Computed values

DFT (r2SCAN) run on MnBe2 in P63/mmc, (10-11) surface finished: surface energy per unit area = 2.75 J/m2
DFT (r2SCAN) run on MnNi2In4 in P4/mmm finished: density ρ = 8.43 g/cm^3, decomposition energy ΔE_d (compound minus competing phases) = 43 meV/atom, cohesive energy = 3.30 eV per atom, Fermi-level density of states = 0.38 per eV per atom
hybrid DFT (HSE06) run on Aurivillius-phase BBN finished: magnetization M = 0.00 μ_B/atom
phonons at Γ and the response to a field (r2SCAN) run on In1 S6 Sc3 in R3 finished: static dielectric constant used in AMSET = 20.8, polar phonon effective energy ħω_eff = 43 meV
DFT (r2SCAN) run on Ga1 N3 Ti4 in P63/mmc finished: resistivity ρ at 300 K = 49.3 micro-ohm cm
DFT (r2SCAN) run on N5 Ti6 in C2/m finished: magnetization M = 0.00 μ_B/atom
vdW-DF3-opt2 run on NbTe2 (niobium(IV) telluride) in P63mc finished: density ρ = 7.37 g/cm^3, decomposition energy ΔE_d (compound minus competing phases) = 21 meV/atom, Fermi-level density of states = 0.95 per eV per atom [expt.: NbTe2 (hexagonal): density 7.6 g/cm³ (298 K)]
r2SCANh run on Bi6 Mo1 O12 in P21 finished: static dielectric constant = 32.3
DFT (r2SCAN) run on Sc3ZnC in Imma finished: phonon-limited electrical resistivity at 300 K in the lowest-resistivity direction = 137.63 micro-ohm cm
Boltzmann equation in r2SCAN+rVV10 run on ilmenite cadmium metatitanate in R-3 finished: wave-like tunneling fraction of the lattice thermal conductivity at 300 K from the Boltzmann transport equation with r2SCAN = 5.94 %, max-to-min anisotropy ratio of the phonon thermal conductivity at 300 K from r²SCAN BTE calculations = 1.17, 300 K lattice thermal conductivity (LTC) in the lowest-κ direction from r2SCAN Boltzmann transport calculations = 6.01 W m⁻¹ K⁻¹, average frequency-normalised phonon linewidth at 300 K (Boltzmann transport, r2SCAN) = 2.66 %, direction-averaged lattice contribution to the thermal conductivity at 300 K from Boltzmann transport theory at the r2SCAN level = 6.70 W m⁻¹ K⁻¹, average lattice thermal conductivity at 300 K for a grain size of 20 nm (r2SCAN+rVV10) = 2.6 W m⁻¹ K⁻¹
DFT (r2SCAN) run on As1 Te5 Zr4 in R-3m finished: compression modulus = 28 GPa
r2SCAN+rVV10 run on defect chalcopyrite cadmium aluminum selenide in I-4 finished: calculated band-gap energy = 2.68 eV [expt.: band gap 2.95 eV (single crystal, 295 K, transmittance and reflectance)]
Meep, on r2SCAN with the gap of HSE06 run on Ag2GaBSe4 in I-4 finished: ER of the wire-grid polarizer (WGP) at 193 nm = 30.1 dB, wire-grid polarizer transmittance at 193 nm = 27 %
r2SCAN+rVV10, from the optical spectrum run on Ge1 Li2 Pd1 in F-43m finished: free-carrier plasma frequency ω_p = 7.50 eV
DFT (r2SCAN) run on La2Mo3O12 (lanthanum(III) molybdate) in C2/c, (11-2) surface finished: surface energy per unit area = 0.54 J/m2
time-dependent r2SCAN run on Fe(SCN)2 (ferrous thiocyanate) in C2/m finished: main peak position of the TDDFT energy-loss function = 20.2 eV
DFT (r2SCAN) run on V4CrOs in Cmmm finished: calculated band-gap energy = 0.00 eV
r2SCAN+rVV10 run on Sn2 Zn1 in I4/mcm finished: density ρ = 7.35 g/cm^3, decomposition energy ΔE_d (compound minus competing phases) = 151 meV/atom, cohesive energy = 2.69 eV per atom, Fermi-level density of states = 0.37 per eV per atom
hybrid DFT (HSE06) run on Gd1 I6 K2 Tl1 in R3 finished: calculated direct band gap = 3.91 eV, calculated band gap with SOC = 3.53 eV
DFT (r2SCAN) run on Ga3 Na2 Pd4 in Cmce finished: magnetization M = 0.00 μ_B/atom
r2SCAN with independent particles and HSE06's gap, at long wavelengths run on SrBi4Ti4O15 in Cmc21 finished: long-wavelength birefringence in the independent-particle approximation = 0.057, independent-particle refractive index in the long-wavelength limit = 2.31
r2SCAN+U, with PBEsol+U's ε∞ run on Fe5(PO4)4 in P-1 finished: highest phonon frequency at Γ with the non-analytical term correction = 1224 cm^-1, Pekar factor 1/ε_∞ − 1/ε_0 = 0.152
DFT-PBEsol run on Ni2 Sn1 Tm6 in Immm, wavelength: 633, thickness: 10 finished: minimum principal-axis plasma energy ħω_p,min = 1.62 eV, ratio of the two largest principal plasma energies (smaller/larger) = 0.94, optical reflectance for 633 nm light = 56 %, −Re(ε)/Im(ε) at a wavelength of 633 nm = 0.17, lightness index L* = 78, a* = 1
DFT (r2SCAN) run on monoclinic AlNbO4 in C2/m finished: elastic shear modulus = 82 GPa, E = 216 GPa